Simulation summary

According to r²SCAN-L, Hf3C2N (I4/mmm) has a mean atomic volume of 12.2 Å³/atom. According to DFT (PBEsol), ZrMnCoGe (F-43m) (+3% biaxial strain in the (001) plane) has a mean atomic volume of 13.8 Å³/atom. At the PET-OMAD-S (machine-learned potential) level, orthorhombic tungsten phosphide ((001) in-plane biaxial strain of +4.5%) shows a mean atomic volume of 15.0 Å³/atom. When unstrained WP (Pnma) is measured, the volume is 14.39 Å³/atom (diffraction). At the DFT-LDA level, spinel MgSc2Se4 (Fd-3m) shows a mean atomic volume of 24.0 Å³/atom. According to DFT-LDA, LiBaOH (P4/nmm) has a mean atomic volume of 13.6 Å³/atom. According to DFT (PBEsol), B19 WIr ((100) in-plane biaxial strain of -1.5%) has a mean atomic volume of 14.4 Å³/atom. Experimentally, unstrained WIr (Pmma) has a volume of 14.78 Å³/atom (diffraction). At the PET-OMat-S (machine-learned potential) level, LuPdAs (Pnma) shows a mean atomic volume of 18.7 Å³/atom. At the WC level, NiSn (P6₃/mmc) (-1.5% uniaxial strain parallel to [0001]) shows a mean atomic volume of 16.7 Å³/atom. Experiment gives unstrained NiSn (P63/mmc) a volume of 18.18 Å³/atom (diffraction). According to DFT (r2SCAN), AgIn₂PSe₂ (I4̄m2) ((001) in-plane biaxial strain of -1%) has a mean atomic volume of 27.1 Å³/atom. According to PET-OMat-S (machine-learned potential), Ga₄N₃As (Cm) has a mean atomic volume of 14.4 Å³/atom. According to HISS, TiWCoCu (Pmmm) (-1% uniaxial strain along [001]) has a mean atomic volume of 13.0 Å³/atom. According to PET-OMat-S (machine-learned potential), LiAlC (F-43m) has a mean atomic volume of 9.9 Å³/atom. According to hybrid DFT (HSE06), In₃N₂P (P3m1) has a mean atomic volume of 18.4 Å³/atom. At the r²SCAN+D3(BJ)-ATM level, GaAl₃BAs₅ (R3m) ((0001) in-plane biaxial strain of -1.5%) shows a mean atomic volume of 20.4 Å³/atom. At the SevenNet-0 (machine-learned potential) level, Na2SiTeO6 (R3) shows a mean atomic volume of 11.9 Å³/atom. At the vdW-DF3-opt1 level, TaSc₂Ru₃ (P4/mmm) shows a mean atomic volume of 15.8 Å³/atom. According to DFT-LDA, Pd₂InHf (P4/mmm) has a mean atomic volume of 17.2 Å³/atom. At the DFT (PBEsol) level, Cd₂OS (I4̄2d) shows a mean atomic volume of 19.9 Å³/atom. According to DFT (r2SCAN), Hg3S2Se (Cmc21) has a mean atomic volume of 27.2 Å³/atom. At the LAK level, Hf₂GeN (P6₃/mmc) ((0001) in-plane biaxial strain of -1.2%) shows a mean atomic volume of 15.3 Å³/atom. According to vdW-DF-cx, LiHfIrSn (F4̄3m) has a mean atomic volume of 16.6 Å³/atom. At the MS-PBEl level, Sc₂O₂Se (P3̄m1) shows a mean atomic volume of 14.7 Å³/atom. According to MACE-MPA-0 (machine-learned potential), TaAu₃ (P4/nmm) has a mean atomic volume of 18.1 Å³/atom. According to DFT-LDA, TiSi₃C₄ (P3m1) has a mean atomic volume of 10.8 Å³/atom.